crystal, symmetry, system, method, remark, result, experimental value
rhombohedral CsRhF₆, "R3̄, rhombohedral", -, PBEsol, -, bulk modulus 10 GPa, -
tetragonal BaPt₂As, "I4̄2d, tetragonal", "uniaxial [110] strain of -3%, laterally clamped", PBEsol, -, DOS within ~0.2 eV of E_F 0.312 states/eV per atom; longitudinal stress in uniaxial tension (+) or compression (−) -2.759 GPa, -
L10 AgPd, P4/mmm, 1 + 1 superlattice, PBEsol+DMFT, -, maximum long-time d-shell magnetic moment in the paramagnetic phase 0.029 μB; largest equal-time local magnetic moment of any d shell 0.574 μB; quasiparticle mass renormalization 1.046, -
tetragonal Cu₂MnI₄, "I4̄2m, tetragonal", at the lattice parameters of Cu₂CoI₄, r²SCAN, -, total magnetic moment per atom 0.00 Bohr magnetons per atom, -
tetragonal Ti₂FeIr₂NiAl₂, "P4̄m2, tetragonal", -, r²SCAN, without LO-TO splitting, highest Γ-point phonon frequency 410 cm⁻¹, -
MgYScCo2, I-4m2, -, HISS, -, volume per atom 18.1 Å³ per atom, -
rhombohedral Hf₂Mn₃Ga, "R3̄m, rhombohedral", -, LDA, -, volume per atom 13.6 Å³ per atom, -
Ti2Rh, I4/mmm, -, MS-B86bl, -, formation energy from the elements -0.67 eV atom⁻¹, -
orthorhombic Cs₂GeP₂, "Ibam, orthorhombic", -1.2% isotropic strain within the (100) plane, PET-MAD-S 1.6 (machine-learned potential), without LO-TO splitting, highest Γ-point phonon frequency 359 cm⁻¹, -
monoclinic ordered Sc₀.₂₅In₀.₂₅Al₀.₅N, "P2/m, monoclinic", +1% isotropic strain within the (001) plane, r²SCAN, -, volume per atom 10.3 Å³ per atom, -
Li3Cu, Fm-3m, -, r²SCAN+D3(BJ)-ATM, -, computed energy band gap 0.00 eV, -
rhombohedral Pb₂CdSn₂S₅, "R3̄m, rhombohedral", "+1.5% (0001) biaxial strain, out-of-plane dimension fixed", PET-MAD-S 1.6 (machine-learned potential), -, E(ε) − E(0) 4.406 meV/atom; average of the two in-plane principal stresses (tension taken as positive) 1.858 GPa, -
Ti4TaC4, I4/m, -, PBEsol, -, volume per atom 11.2 Å³ per atom, -
orthorhombic Ta₂FeCoNi₄, "Cmmm, orthorhombic", -, PBEsol, -, DOS within ~0.2 eV of E_F 0.911 states/eV per atom; spin polarization near the Fermi level -56.68 %; largest local magnetic moment (spin contribution) 1.534 μB, -
tetragonal Ti₃NbIn₂, "P4/mmm, tetragonal", P = 10 GPa, PET-OMat-S (machine-learned potential), -, volume per atom 17.4 Å³ per atom, -
hexagonal Lu₂CS, "P6₃/mmc, hexagonal", -, PBEsol, -, bulk modulus 119 GPa, -
HfAlB4, P6/mmm, 1 + 1 superlattice, MN12-L, -, DOS within ~0.4 eV of E_F 0.172 states/eV per atom, -
tetragonal rubidium aluminate, "I4̄2d, tetragonal", -, r²SCAN, -, computed energy band gap 4.74 eV, -
rhombohedral ordered In₀.₂₅Al₀.₇₅As₀.₅Sb₀.₅, "R3m, rhombohedral", -, LDA, -, volume per atom 26.6 Å³ per atom, -
monoclinic magnesium metavanadate, "C2/m, monoclinic", +1.6% isotropic strain within the (001) plane, PET-MAD-S 1.6+D3(BJ) (machine-learned potential), -, E(ε) − E(0) 1.745 meV/atom; average of the two in-plane principal stresses (tension taken as positive) 1.448 GPa, -
tetragonal ordered Cs₀.₅Na₀.₅MgAs, "P4mm, tetragonal", -, PBE0, -, computed smallest direct gap 2.093 eV; shear modulus (VRH average) 11.74 GPa; Young's modulus E in the Hill approximation 29.71 GPa; C11 64.93 GPa; C12 2.96 GPa; C13 10.64 GPa, -
GdAsO4, I41/amd, +1.12% shear strain between [110] and [001], PBEsol, without LO-TO splitting, highest Γ-point phonon frequency 847 cm⁻¹, unstrained GdAsO4 (I41/amd): highest zone-centre phonon = 887 cm⁻¹ (polarised Raman)
tetragonal YNiHgGe₂, "I4̄m2, tetragonal", at the lattice parameters of YNiHgSi₂, r²SCAN, -, average nearest-neighbour interatomic distance 2.552 Å; mean Ge-site bond distance (CN = 5) 2.459 Å, -
SnCdSeTe, P63mc, -, rVV10, -, frequency of the lowest Γ-point optical mode (negative values denote imaginary frequencies) 12.04 cm⁻¹, -
Li4AgBr5, R3m, -, PBEsol, -, conduction-band effective mass 0.44 m0, -
GaAl2P3, P3m1, at 1 GPa, HSEsol, -, computed smallest direct gap 3.005 eV, -
orthorhombic hafnium digermanide, "Cmcm, orthorhombic", -, r²SCAN, without LO-TO splitting, highest Γ-point phonon frequency 237 cm⁻¹, -
LiCd2AlSe4, I-4, -, r²SCAN+D4, -, conduction-band effective mass 0.19 m0, -
tetragonal Ag₂ZnGeTe₄, "I4̄2m, tetragonal", -, PBEsol, without LO-TO splitting, highest Γ-point phonon frequency 217 cm⁻¹, -
tetragonal Cs₂K₂OI₂, "I4/mmm, tetragonal", -, r²SCAN, -, volume per atom 40.5 Å³ per atom, -
NbIrAl2, P4/mmm, -, PBEsol, -, C13 144.6 GPa; C33 233.2 GPa; C44 134.2 GPa; Poisson's ratio (Voigt–Reuss–Hill average) 0.280; aggregate compressional wave velocity V_P 5.799 km s⁻¹; aggregate shear-wave velocity V_S 3.207 km s⁻¹, -
In4AlSb5, I-4m2, -, r²SCAN+rVV10, doubtful: it includes the strain energy of another functional's geometry, formation energy from the elements -0.20 eV atom⁻¹, -